1. CaHgOCl₂ [P2₁/m, #11]: r2SCAN+rVV10 magnetic moment 0.0 μB/atom
2. NbFeIr2 [P4/mmm]: r2SCAN formation energy -0.4 eV/atom
3. NbCl₅ (niobium pentachloride) [I4/m, #87]: r2SCAN+rVV10 magnetic moment 0.0 μB/atom
4. TlAgTe [Pnma, #62]: r2SCAN+rVV10 formation energy -0.2 eV/atom [measured: formation enthalpy = -64 kJ/mol, or -0.22 eV per atom (at 298 K, by electromotive force measurements)]
5. LaAgO₂ [R3̄m, #166]: r2SCAN density 7.36 g/cm³, energy above competing phases 182 meV/atom, cohesive energy 5.33 eV/atom
6. MgSnSeBr2 [Cmcm]: r2SCAN+rVV10 with independent particles and HSE06's gap, where absorption reaches 1 per μm (remark: by direct transitions alone, 0.08 eV above the indirect gap) photon energy at which absorption reaches 1 per μm 3.18 eV
7. BeSnF₄ [C2/c, #15]: r2SCAN+rVV10 magnetic moment 0.0 μB/atom
8. RbSn3SbTe5 [Cm]: r2SCAN formation energy -0.4 eV/atom